Computed values

crystal, symmetry, system, experimental value, functional, remark, result
NbTiO4, Cmmm, "(100) surface, 13.4 Å film", -, DFT (PBEsol), doubtful: it includes the strain energy of another functional's geometry, specific surface energy 0.87 J/m2
Sc2Ni2Sn, "P4/mbm, No. 127", "(100) face, 3.6 Å thick", -, PW91, doubtful: it includes the strain energy of another functional's geometry, specific surface energy 1.60 J/m2
CdI2, R-3m, -, "CdI2 (P63mc): smallest direct gap 3.8 eV (at an unstated temperature, by optical reflectivity, on a single crystal)", LDA (VWN), -, theoretical direct band gap 2.176 eV
Sb2SeTe2, "Cm, No. 8", "(010) face, 8.4 Å thick", -, DFT (PBE), -, specific surface energy 0.20 J/m2
corundum vanadium sesquioxide, "R-3c, No. 167", "(0001) face, 4.7 Å thick", -, PBEsol+U, -, density of states within about 0.2 eV of the Fermi energy 0.514 states/eV per atom
Ti2ZrCN2, "P3m1, No. 156", "boron substitutional on nitrogen (B_N) (next to 6 Ti), x_B = 25%", -, DFT-LDA, -, density of states within about 0.4 eV of the Fermi energy 0.321 states/eV per atom
rh-indium oxide, -, -, optical gap 3.7 eV (corundum (α)), PBE+D3(BJ), -, theoretical band gap 0.89 eV
L12 Ni3Fe, -, "(111) face, 8.0 Å thick", -, WC, -, net magnetization 1.19 μ_B/atom